Calculated properties

[BEEF-vdW] SrCaPt3Zn (space group R3m): mean density of states in a window of roughly ±0.2 eV centred on E_F = 0.325 states/eV per atom
[GLLB-SC] Mg2SeTe (space group P3m1), under +6.75% shear between [0001] and [1-100]: calculated band gap E_g = 3.68 eV
[MACE-MPA-0 (machine-learned potential)] Hf2TaSn (space group Cmcm): E_form = -0.20 eV/atom
[MS0] CsRb2Au3P2 (space group R-3m): E_form = -0.55 eV/atom
[DFT (PBEsol)] NaLaSn2O6 (space group R3): lattice parameter a = 5.681 Å, lattice parameter c = 13.77 Å, calculated density = 6.411 g/cm3, average nearest-neighbor distance = 2.114 Å, mean Sn–neighbor distance (6 nearest neighbors) = 2.060 Å
[DFT (PBEsol)] MnCo2Sn (space group Fm-3m), ε_biax = +1.5% in the (001) plane: magnetic moment = 1.26 μ_B/atom [experimental value: unstrained MnCo2Sn (Fm-3m): saturation moment per atom = 1.27 μB]
[DFT (PBEsol)] ZnV2O6 (space group C2): lattice parameter a = 9.893 Å, b-axis length = 3.606 Å, lattice parameter c = 6.735 Å, calculated density = 3.654 g/cm3, average nearest-neighbor distance = 1.733 Å, cell angle beta (conventional cell) = 95.35 degrees
[PET-OMAD-S (machine-learned potential)] SnSb2O6 (space group C2/c) (remark: without LO-TO splitting): maximum zone-center phonon frequency (no LO-TO splitting) = 756 cm⁻¹
[SevenNet-l3i5 (machine-learned potential)] SrTiPt (space group P4/nmm) (remark: without LO-TO splitting): maximum zone-center phonon frequency (no LO-TO splitting) = 208 cm⁻¹
[DFT (PBEsol)] Ca4Cd4SiGe3 (space group I4mm): V/N = 22.9 Å³ per atom
[DFT (PBEsol)] Pb2CdSnSe4 (space group R3m), uniaxial ε_[0001] = +1.6%, ε_⊥ = 0 (remark: without LO-TO splitting): maximum zone-center phonon frequency (no LO-TO splitting) = 154 cm⁻¹
[r2SCAN meta-GGA] BaSc2HfO6 (space group R3): highest Γ-point phonon frequency of the simulation cell = 685.2 cm⁻¹
[DD-r2SCANH] Sn2SeS3 (space group R-3m), ε_biax = -1.2% in the (0001) plane: calculated band gap E_g = 1.89 eV
[DFT (PBEsol)] ErPtP (space group F-43m): calculated density = 10.95 g/cm3, average nearest-neighbor distance = 2.686 Å, lattice parameter a = 6.202 Å, P-site bond length averaged over the 4 nearest neighbours = 2.686 Å
[vdW-DF-cx] Cd2Hg2ZnS5 (space group I-4m2), -1.5% biaxial strain in the (001) plane: calculated minimum vertical band gap = 0.575 eV
[DFT (PBEsol)] PtTeO4 (space group I-4): m_e* = 0.70 m0
[DFT-LDA] L12 TiCo3 (space group Pm-3m): V/N = 10.9 Å³ per atom [experimental value: volume = 11.80 Å³/atom (diffraction)]
[DFT-LDA] BaZn2 (space group P6/mmm): mean density of states in a window of roughly ±0.4 eV centred on E_F = 0.711 states/eV per atom
[HISS] YPd5Si (space group P4/mmm): V/N = 16.2 Å³ per atom
[HSE06+D3] OsO4 (space group I-42m), under 6 GPa (remark: doubtful: two programs disagree under rVV10): calculated band gap E_g = 4.16 eV
[r2SCAN meta-GGA] LaRu2GeSi (space group I4mm): mean density of states in a window of roughly ±0.2 eV centred on E_F = 0.400 states/eV per atom, Drude plasma energy ħω_p averaged over directions = 4.096 eV, in-plane Drude plasma frequency = 3.305 eV, c-axis Drude plasma frequency = 5.337 eV, orientationally averaged ρλ figure of merit = 17.04 10⁻¹⁶ Ω m², resistivity–mean free path product in the basal plane = 25.27 10⁻¹⁶ Ω m²
[DFT (PBEsol)] Ag2NiGeS4 (space group I-4): mean density of states in a window of roughly ±0.2 eV centred on E_F = 0.661 states/eV per atom, spin polarization near the Fermi level = -17.86 %, maximum spin magnetic moment on a single atom = 0.709 μ_B
[SCAN] Mg2Zn3O5 (space group I4/mmm) (remark: doubtful: it includes the strain energy of another functional's geometry): E_form = -2.16 eV/atom
[HSE06 hybrid DFT] Ga2AlPSb2 (space group P3m1), ε_biax = -1% in the (10-10) plane: energy difference ΔE with respect to the unstrained lattice = 2.178 meV/atom, mean in-plane stress (negative in compression) = -1.354 GPa